Computed values

[r2SCAN+rVV10] Rb2MnPu2Se6 (rubidium manganese plutonium selenide) (space group C2/m, monoclinic): magnetic moment = 1.18 Bohr magnetons per atom
[DFT (r2SCAN)] intermetallic HfTi6Sn4 (space group R-3m, rhombohedral): minimum Ti–Ti interatomic distance = 2.79 angstrom, nearest-neighbour Hf–Sn distance = 2.83 angstrom, nearest-neighbour Ti–Sn distance = 2.85 angstrom
[DFT (r2SCAN)] MgRu2As2 (magnesium ruthenium arsenide) (space group I4/mmm, tetragonal): abs(C_Q) for Ru = 8.45 MHz, frequency of the uppermost Ru NQR line = 2.54 MHz, EFG V_zz (As) = 5.20 ×10²¹ V/m², EFG asymmetry parameter η at the As site = 0.00, abs(C_Q) for As = 39.1 MHz, frequency of the uppermost As NQR line = 19.6 MHz
[DFT (r2SCAN)] intermetallic TaCoIrCu (space group F-43m, cubic), recoil-free γ-ray resonance absorption by iridium-193: iridium isomer shift referenced to metallic iridium = 1.28 mm/s
[r2SCAN+rVV10] FrHo5S8 (space group C2/m): energy separation between the two highest valence bands = 0.00 eV
[DFT (r2SCAN)] MgCoRuP2 (magnesium cobalt ruthenium phosphide) (space group I-4m2, tetragonal): CIELAB lightness = 77, redness (a*) = 4, CIE b* = 17, C*_ab = 17
[DFT (r2SCAN)] intermetallic Ta4Nb5 (space group I4/mmm, tetragonal): volume per atom = 18.0 Å^3/atom
[DFT (r2SCAN)] intermetallic Ca4Cu3In (space group Pmm2, orthorhombic): interband part of Im ε(ω) at a photon energy of 3 eV = 4.5, interband part of Im ε(ω) at a photon energy of 5 eV = 3.1
[DFT (r2SCAN)] Ba2Zn3Al5 (space group P-4m2): real part of the dielectric function at 633 nm = -3.3, ε_2 at 633 nm = 26
[DFT (r2SCAN)] A15 V3Pt (space group Pm-3n): computed fundamental gap including spin–orbit effects = 0.00 eV; vs measured: band gap = 0 eV (a metal, no gap)
[DFT (r2SCAN)] intermetallic Ti2PtCu (space group P2_1/m, monoclinic): ΔH_f = -0.58 eV atom⁻¹
[DFT (r2SCAN)] Pd2AuAl2 (space group Cmc21): (ρλ)_max (worst transport axis) = 16.5 ×10⁻¹⁶ Ω m²
[r2SCAN shifted to the HSE06 gap] CaCuMg14O16 (calcium copper magnesium oxide) (space group Pmmm, orthorhombic): optical absorption edge at 1 μm⁻¹ (direct transitions only) = 3.44 eV, computed onset–gap separation (E_onset − E_gap) = 0.03 eV, optical absorption edge at 10 μm⁻¹ (direct transitions only) = 3.52 eV, direct absorption coefficient at 589 nm = 0.00 per μm, η_max of an ideal 0.5 μm thick solar cell (direct transitions only) = 0.9 %
[r2SCAN+U] Sr4CoHfO8 (space group Cmmm): ⟨μ_spin(Co)⟩ including induced moments = 1 μ_B
[DFT (r2SCAN)] intermetallic PtAu (space group R-3m, rhombohedral): interband part of Im ε(ω) at a photon energy of 0.5 eV = 54, interband part of Im ε(ω) at a photon energy of 0.75 eV = 47, interband part of Im ε(ω) at a photon energy of 1 eV = 33, interband part of Im ε(ω) at a photon energy of 1.25 eV = 25, interband part of Im ε(ω) at a photon energy of 1.5 eV = 21, interband part of Im ε(ω) at a photon energy of 2 eV = 20
[r2SCAN shifted to the HSE06 gap] La2As4O9 (space group P-1): optical absorption edge at 1 μm⁻¹ (direct transitions only) = 4.76 eV, computed onset–gap separation (E_onset − E_gap) = 0.10 eV, optical absorption edge at 10 μm⁻¹ (direct transitions only) = 5.21 eV, direct absorption coefficient at 589 nm = 0.00 per μm, η_max of an ideal 0.5 μm thick solar cell (direct transitions only) = 0.0 %
[hybrid DFT (HSE06)] Ca3IrN3 (calcium iridium nitride) (space group P6_3/m, hexagonal): computed minimum direct energy gap = 0.34 eV, computed fundamental gap including spin–orbit effects = 0.30 eV, computed direct band gap with SOC = 0.44 eV
[DFT (r2SCAN)] intermetallic Hf2Mn (space group P-3m1, trigonal): (ρλ)_max (worst transport axis) = 60.7 ×10⁻¹⁶ Ω m²
[r2SCAN+rVV10] Fr2LiYbBr6 (francium lithium ytterbium bromide) (space group Fm-3m, cubic): average Bader charge of Fr = 0.86 e, average Bader charge of Li = 0.92 e, average Bader charge of Yb = 1.93 e, average Bader charge of Br = -0.76 e
[DFT (r2SCAN)] YRuZn2 (space group Pnma), 99Ru Mössbauer spectrum: ruthenium isomer shift referenced to metallic ruthenium = -0.18 mm/s, e²qQ for Ru = 0.83 mm/s, EFG V_zz (Ru) = 10.7 ×10²¹ V/m², EFG asymmetry parameter η at the Ru site = 0.15
[r2SCAN+U] BiMn(AsO4)2 (space group I-4m2, tetragonal): DOS at E_F with SOC = 0.32 per eV per atom
[DFT (r2SCAN)] intermetallic CaRh2In9 (space group P6/mmm, hexagonal): average Bader charge of Ca = 1.42 e, average Bader charge of Rh = -0.98 e, average Bader charge of In = 0.06 e
[DFT (r2SCAN)] Ba2Ti3Ta4O18 (barium titanium tantalum oxide) (space group P2_1/c, monoclinic): nearest-neighbour Ti–O distance = 1.82 angstrom, nearest-neighbour Ta–O distance = 1.88 angstrom, nearest-neighbour Ba–O distance = 2.84 angstrom
[DFT (r2SCAN)] Cs2NaMn(CN)6 (space group P2_1/c, monoclinic): bulk modulus K = 20 GPa
[r2SCAN+rVV10] Cu2PdTe6 (copper palladium telluride) (space group P-31m, trigonal): interband part of Im ε(ω) at a photon energy of 0.5 eV = 124, interband part of Im ε(ω) at a photon energy of 0.75 eV = 69, interband part of Im ε(ω) at a photon energy of 1 eV = 59, interband part of Im ε(ω) at a photon energy of 1.25 eV = 48, interband part of Im ε(ω) at a photon energy of 1.5 eV = 32, interband part of Im ε(ω) at a photon energy of 2 eV = 14
[r2SCAN shifted to the HSE06 gap] PaPuO4 (protactinium plutonium oxide) (space group I4_1/amd, tetragonal): computed onset–gap separation (E_onset − E_gap) = 0.09 eV, optical absorption edge at 10 μm⁻¹ (direct transitions only) = 1.68 eV, direct absorption coefficient at 589 nm = 27 per μm, η_max of an ideal 0.5 μm thick solar cell (direct transitions only) = 28.0 %
[r2SCAN shifted to the HSE06 gap] Nd2W2O9 (neodymium tungsten oxide) (space group P2_1/c, monoclinic): RI (long-wavelength limit) = 2.16, optical permittivity ε_opt = 4.66, real part of the complex refractive index at 589 nm = 2.21, birefringence in the long-wavelength limit = 0.109, birefringence at 589 nm = 0.126, constringence = 29
[DFT (r2SCAN)] La2Pd5Ge (lanthanum palladium germanide) (space group I4mm, tetragonal): average Bader charge of La = 1.60 e, average Bader charge of Pd = -0.62 e, average Bader charge of Ge = -0.10 e
[DFT (r2SCAN)] intermetallic Fe6Ni5Ga (space group Immm, orthorhombic): shear modulus = 77.1 GPa, Young's modulus = 203 GPa, ν = 0.32, crystallographic density D_x = 8.45 g/cc, bulk modulus −V(∂P/∂V) = 187 GPa, Ranganathan–Ostoja-Starzewski anisotropy index = 2.5
[r2SCAN + spin-orbit coupling] Bi2SeSI2 (space group Pm): valence-band spin splitting = 83 meV, CB spin splitting = 12 meV, spin-splitting strength α in the conduction band = 0.38 eV Å
[DFT (r2SCAN)] intermetallic La2MgAl7 (space group P-4m2, tetragonal): bulk modulus K = 68 GPa
[r2SCAN+U] YNi7O12 (yttrium nickel oxide) (space group Im-3, cubic): avg. Bader vol. (Y) = 11.6 Å^3, avg. Bader vol. (Ni) = 7.7 Å^3, avg. Bader vol. (O) = 10.0 Å^3